First-principles data

- Pt2Al3 (space group P-3m1, No. 164): DFT-r2SCAN V/N 15.9 Å³ per atom
- downeyite (selenium(IV) oxide): PBE+D3 V/N 15.2 Å³ per atom; vs experimental value: volume 14.65 Å³/atom (173 K, diffraction)
- Li2In2SiSe6 (space group Cc, No. 9): B3LYP V/N 27.6 Å³ per atom; vs experimental value: volume 25.07 Å³/atom (296 K, diffraction)
- Mn3Al2Si3O12 (space group Ia-3d, No. 230): RPBE V/N 10.4 Å³ per atom; vs experimental value: volume 9.79 Å³/atom (261 K, diffraction)
- filled skutterudite CeFe4P12 (space group Im-3, No. 204): vdW-DF3-opt2 V/N 13.8 Å³ per atom
- rocksalt rubidium chloride (space group Fm-3m, No. 225): PBE0 V/N 36.8 Å³ per atom; vs experimental value: volume 35.63 Å³/atom (diffraction)
- Pd2Al (space group Pnma): SCAN V/N 14.1 Å³ per atom
- alpha-molybdenum disilicide (space group I4/mmm, No. 139): RPBE V/N 13.8 Å³ per atom; vs experimental value: volume 13.42 Å³/atom (diffraction)